DFT results

1. anatase TiO2 [I41/amd], (101) surface: HSE06, with the vacuum from r2SCAN+rVV10 HSE06 depth of the valence band maximum below the vacuum level 8.33 eV, HSE06 electron affinity of the most stable surface 4.71 eV [observed: ionisation energy = 8.07 eV ((101) face, photoelectron spectroscopy); TiO2 (anatase, I41/amd): electron affinity = 4.1 eV (conduction band minimum relative to vacuum)]
2. Pb2Sb3O9Cl [R-3], (0001) surface: HSE06, as a correction to r2SCAN+rVV10 HSE06 depth of the valence band maximum below the vacuum level 8.21 eV, HSE06 electron affinity of the most stable surface 4.55 eV
3. FrLiAl4Sb2Te4 [I-4m2], (001) surface: HSE06, as a correction to r2SCAN+rVV10 HSE06 depth of the valence band maximum below the vacuum level 1.98 eV, electron affinity χ calculated with HSE06 0.25 eV
4. CsTl3Mo2O8 [P-3m1], (0001) surface, against: GaAs: HSE06, as a correction to r2SCAN+rVV10 (remark: the crystal distorts in a learned potential) HSE06 depth of the valence band maximum below the vacuum level 6.02 eV, electron affinity χ calculated with HSE06 1.95 eV
5. Ni2GeTc2TeO14(0001) slab [P-31c, No. 163]: HSE06, as a correction to r2SCAN+U+rVV10 HSE06 depth of the valence band maximum below the vacuum level 9.72 eV, HSE06 electron affinity of the most stable surface 5.40 eV
6. Mg3WO6(11-20) slab [R3, No. 146], against: GaN: HSE06, as a correction to r2SCAN (remark: a learned potential puts a cut that couldn't be used 0.52 J/m² lower) HSE06 depth of the valence band maximum below the vacuum level 8.59 eV, electron affinity χ calculated with HSE06 3.66 eV
7. chalcopyrite lithium aluminum telluride(110) slab, against: water: HSE06, as a correction to r2SCAN+rVV10 HSE06 depth of the valence band maximum below the vacuum level 6.10 eV, electron affinity χ calculated with HSE06 3.16 eV
8. Cs2MgO2(010) slab [Ibam, No. 72]: HSE06, as a correction to r2SCAN HSE06 depth of the valence band maximum below the vacuum level 2.42 eV, electron affinity χ calculated with HSE06 -0.86 eV
9. YMg2TaO6(010) slab [Pc, No. 7], against: SiC: HSE06, as a correction to r2SCAN HSE06 depth of the valence band maximum below the vacuum level 8.17 eV, electron affinity χ calculated with HSE06 2.21 eV
10. LaMg2TaO6(001) slab [P4_2/n, No. 86], against: GaAs: HSE06, as a correction to r2SCAN (remark: about 1.8 eV more on a face of like energy) HSE06 depth of the valence band maximum below the vacuum level 6.09 eV, electron affinity χ calculated with HSE06 0.47 eV
11. Pb2Hf2Ge11O30(111) slab [C2/m, No. 12]: HSE06, as a correction to r2SCAN+rVV10 HSE06 depth of the valence band maximum below the vacuum level 8.67 eV, HSE06 electron affinity of the most stable surface 6.00 eV
12. NaBa7MnMo7O32 [P-4], (001) surface: HSE06, as a correction to r2SCAN+rVV10 (remark: from the mean of two faces 0.4 eV apart) HSE06 depth of the valence band maximum below the vacuum level 8.11 eV, HSE06 electron affinity of the most stable surface 5.54 eV